Calculated properties

We ran r2SCAN on Al4Zr2C5 (R-3m) ((10-10) biaxial strain, ε = -0.75%) and found that its unit-cell edge length a is 3.345 Å, its unit-cell edge length c is 40.69 Å, its calculated density is 4.454 g/cc, its average nearest-neighbor distance is 2.079 Å, its shortest Zr–neighbor distance in the first coordination shell is 2.348 Å and its longest Zr–X distance (X = first-shell neighbor) is 2.386 Å.
We ran PBEsol0 on BeZn3TeS3 (Amm2) and found that its calculated energy gap is 3.01 eV.
We ran PBEsol on Ba2ScFeO6 (P4/mmm) (120° spin-spiral state) and found that its average nearest-neighbor distance is 2.088 Å.
We ran r²SCAN+rVV10 on Ge3H12AlN (R3m) and found that its cell volume per atom is 12.1 Å³ per atom.
When HfFePd6 (P4/mmm) ((001) biaxial strain, ε = -1.6%) is calculated with LDA, the electronic DOS in a window of about ±0.2 eV centered on the Fermi energy is 0.539 states/eV per atom, the spin polarization near EF is -26.32 %, the highest spin moment of any atom is 3.310 μB, the magnetocrystalline anisotropy energy E_MCA (positive favors an easy axis) is 0.012 meV/atom, the uniaxial magnetocrystalline anisotropy constant Ku (positive for easy axis) is 0.141 MJ/m³ and the orbital part of the moment on the most strongly magnetic element is 0.085 μB.
We ran r²SCAN-L on manganese aluminum (Pm-3m) and found that its magnetization M is 0.96 μ_B/atom.
When ZnInPS (R3m) is calculated with PBEsol, the lowest zone-center optical phonon frequency (negative if imaginary) is 58.08 cm-1.
When Sr2SOCl2 (C2) is calculated with rev-vdW-DF2 (remark: without LO-TO splitting), the highest-frequency Γ mode without LO–TO splitting is 691 cm-1.
We ran r2SCAN on La2FeIr4Sn3 (P-4m2) and found that its incompressibility is 138 GPa.
When Gd2PtAl4Si2 (I4/mmm) is calculated with r2SCAN, the magnetization M is 1.59 μ_B/atom.
When MnPd2Au (Fm-3m) is calculated with r2SCAN, the magnetization M is 1.18 μ_B/atom.
When C2N2O6S2 (C2/c) is calculated with r²SCAN+D3(BJ)-ATM, the cell volume per atom is 12.9 Å³ per atom.
We ran HSE06 on Ti2NbVO8 (P2/m) (+1.5% biaxial strain in the (001) plane) and found that its magnetization M is 0.17 μ_B/atom.
We ran r2SCAN on KMg2F5 (Immm) (with the lattice vectors of KCd2F5) (remark: doubtful) and found that its directionally averaged hole effective mass (harmonic mean) is 3.324 m0.
When CaMgZnSi2 (I-4m2) is calculated with SCAN (remark: doubtful: it includes the strain energy of another functional's geometry), the formation enthalpy is -0.30 eV per atom.
We ran r²SCAN+SOC on SrGeTe2 (P4/mmm) and found that its directionally averaged hole effective mass (harmonic mean) is 0.401 m0.
When Ti9Al3C2N (P-3m1) ((10-10) biaxial strain, ε = -3.6%) is calculated with r2SCAN, the electronic DOS in a window of about ±0.4 eV centered on the Fermi energy is 0.678 states/eV per atom, the ΔE vs. the undeformed cell is 36.44 meV/atom and the half-trace of the in-plane stress tensor (compression negative) is -11.82 GPa.
We ran PBEsol on C3H9Br2ISe (C2/c) (remark: without LO-TO splitting) and found that its highest-frequency Γ mode without LO–TO splitting is 3089 cm-1.
When Hf2Co6C (Fm-3m) (moments aligned ferromagnetically) is calculated with HSE06, the electronic DOS in a window of about ±0.2 eV centered on the Fermi energy is 0.204 states/eV per atom, the spin polarization near EF is 59.84 % and the highest spin moment of any atom is 0.600 μB.
When LiMgPt3Si (R3m) is calculated with HSE06, the electronic DOS in a window of about ±0.2 eV centered on the Fermi energy is 0.251 states/eV per atom.
When Ta2W3Mo2 (R-3m) is calculated with PBEsol+DMFT, the largest persistent d-electron local moment in the paramagnet is 0.055 μB, the largest equal-time local magnetic moment of any d shell is 1.710 μB and the QP mass enhancement is 1.022.
We ran HSE06 on Ca4Ni4Cd (C2/m) and found that its formation enthalpy is -0.12 eV per atom.
We ran MACE-MPA-0 (machine-learned potential) on LuSc2ZnN (P4/mmm) and found that its Hill shear modulus is 64.42 GPa, its Hill Young's modulus EH is 159.2 GPa, its C11 is 167.4 GPa, its C12 is 73.33 GPa, its C13 is 57.05 GPa and its C33 is 192.5 GPa.
We ran r2SCAN on La4AsSe7 (P-4m2) and found that its incompressibility is 72 GPa.
We ran vdW-DF-cx on CdFe2O4 (Imma) and found that its highest spin moment of any atom is 3.745 μB.
When BaLa2FeS5 (I4/mcm) (spin-paired calculation) is calculated with vdW-DF (remark: doubtful: it includes the strain energy of another functional's geometry), the energy relative to the ferromagnetically initialized state is 1336 meV per Fe atom.
When Ag3NO4 (P-43m) is calculated with PBEsol, the cell volume per atom is 12.7 Å³ per atom.
We ran BEEF-vdW on C4H10Cl2N6O4Zn (P21/c) (at p = 4 GPa) and found that its cell volume per atom is 9.5 Å³ per atom. In the lab, C4H10Cl2N6O4Zn (P21/c) at ambient pressure shows a volume of 10.23 Å³/atom (diffraction).
When Hf2ZrSe3Te3 (P3m1) is calculated with HSE06+D3(BJ), the electronic DOS in a window of about ±0.2 eV centered on the Fermi energy is 0.109 states/eV per atom.
When Sr3CaS4 (P4/mmm) is calculated with r2SCAN, the incompressibility is 54 GPa.
When Lu2CuO4 (I4/mmm) is calculated with PBEsol+SOC, the electronic DOS in a window of about ±0.2 eV centered on the Fermi energy is 0.096 states/eV per atom.
When CsNa2P (R-3m) is calculated with PET-OMat-S (machine-learned potential), the formation enthalpy is -0.27 eV per atom.